compound	space group	theory	result	experiment
RbIn2TiI6	P1	r²SCAN+U+rVV10	magnetisation 0.028 T	-
Mg8Au2Sn	Cm	DFT-r2SCAN	calculated band gap 0.00 eV	-
La7Pd17P12	C2/m	DFT-r2SCAN	volume 17.8 Å³/atom	volume 17.54 Å³/atom (diffraction)
C11H7O3Re	P-1	r²SCAN+rVV10 shifted to the HSE06 gap	refractive index at 589 nm (at 29° from b) 1.92; refractive index at 589 nm (at 43° from a) 1.97; refractive index at 589 nm (at 37° from c) 2.06	-
ZrO2	P4/n	DFT-r2SCAN	mean Bader charge (Zr) 2.68 e; mean Bader charge (O) -1.34 e	-
Ag4Ga	I4/m	DFT-r2SCAN	shear modulus 18.7 GPa; Young's modulus 52.8 GPa; Poisson ratio 0.41; density 9.78 g/cm³; hydrostatic bulk modulus 98.4 GPa; universal anisotropy index 5.9	-
CsCl-type GdAu	-	DFT-r2SCAN	interband ε2 (3 eV) 4.9; interband ε2 (5 eV) 8.7	-
Co3Cu2Al8	Cmmm	DFT-r2SCAN	plasma frequency 4.72 eV; rms Fermi velocity 6.05 ×10⁵ m/s; resistivity times mean free path 14.2 ×10⁻¹⁶ Ω m²; lowest plasma frequency 3.88 eV; highest plasma frequency 5.32 eV; resistivity times mean free path along best axis 11.3 ×10⁻¹⁶ Ω m²	-
K3Ba2PaO6	C2/m	DFT-HSE06	calculated band gap 4.88 eV	-
Y2Se5	Cmcm	r²SCAN+rVV10	mean Bader basin volume (Y) 14.5 Å³; mean Bader basin volume (Se) 26.3 Å³	-
DyRu2Zn20	Fd-3m	DFT-r2SCAN	electrons per atom (filled shells, Dy 5d) 3.5; band centre from the Fermi level (filled shells, Dy 5d) -1.82 eV; electrons per atom (filled shells, Ru 4d) 8.1; band centre from the Fermi level (filled shells, Ru 4d) -2.23 eV; electrons per atom (filled shells, Zn 3d) 10; band centre from the Fermi level (filled shells, Zn 3d) -7.34 eV	-
MgBrCl	P21/m	r²SCAN+rVV10	electron mass within layers 0.32 m_e; electron density of states mass 0.34 m_e; effective density of conduction states at 300 K 4.9e+18 per cm³; distance to the next conduction band 0.92 eV; hole mass 1.6 m_e; hole mass within layers 1.3 m_e	-
NaAuBr4	P2_1/c	r²SCAN+rVV10 shifted to the HSE06 gap	calculated onset above band gap 0.22 eV; onset of direct absorption at 10 per μm 2.59 eV; direct absorption at 589 nm 0.16 per μm; efficiency of an ideal solar cell 0.5 μm thick by direct absorption 16.9 %	-
C7H9N2O4P	P-1	DFT-r2SCAN	r2SCAN gap without the coupling 3.80 eV	-
CsTc(O2)2NCl	P2_12_12_1	DFT-HSE06	calculated least direct gap 4.17 eV; calculated band gap with spin-orbit coupling 4.14 eV	-
BaPtZn2Ge	I4mm	DFT-r2SCAN	reflectance (450 nm) 58 %; reflectance (550 nm) 62 %; reflectance (633 nm) 57 %; reflectance (650 nm) 56 %	-
Ba2ScWO6	C2/m	r²SCAN+U	net magnetic moment 0.00 μB/atom	-
Mg3Ni3MnO8	R-3m	r²SCAN+U	electron density of states mass 1.4 m_e; effective density of conduction states at 300 K 4.1e+19 per cm³; distance to the next conduction band of its spin 0.72 eV; distance to the conduction bottom of the other spin 0.96 eV; hole mass 2.9 m_e; hole density of states mass 3.9 m_e	-
AgTaO(SeO3)2	Cmcm	r²SCAN+rVV10	electrons per atom (filled shells, Ag 4d) 9.9; band centre from the valence band top (filled shells, Ag 4d) -1.44 eV; electrons per atom (filled shells, Ta 5d) 2.3; band centre from the valence band top (filled shells, Ta 5d) -5.20 eV; electrons per atom (filled shells, Se 4p) 2.0; band centre from the valence band top (filled shells, Se 4p) -5.93 eV	-
Sc2MgIn9	P4/mmm	DFT-r2SCAN	unscreened plasma energy of free electrons 5.80 eV; least unscreened plasma energy over polarisations 5.71 eV; lowest plasmon 11.94 eV; plasmonic quality −ε1/ε2 at 633 nm 0.94; sunlight absorbed by an opaque piece 24 %; daylight through a 10 nm film 17 %	-
LiSbSeS	Cc	DFT-r2SCAN	mean Bader charge (Li) 0.91 e; mean Bader charge (Sb) 1.06 e; mean Bader charge (Se) -0.84 e; mean Bader charge (S) -1.14 e	-
SrPd2As2	P4/mmm	DFT-r2SCAN	interband ε2 (0.5 eV) 58; interband ε2 (0.75 eV) 34; interband ε2 (1 eV) 19; interband ε2 (1.25 eV) 14; interband ε2 (1.5 eV) 9.2; interband ε2 (2 eV) 13	-
C14H12CdN8S2	C2/c	r²SCAN+rVV10	gap slope with pressure -3.8 meV/GPa; calculated gap slope with log volume 0.06 eV; calculated least direct gap slope with log volume 0.10 eV; hydrostatic bulk modulus 16.2 GPa	-
ScPuF6	Fm-3m	r²SCAN+U	other spins edge below the valence band top 4.31 eV; other spins edge above the conduction band bottom 1.25 eV	-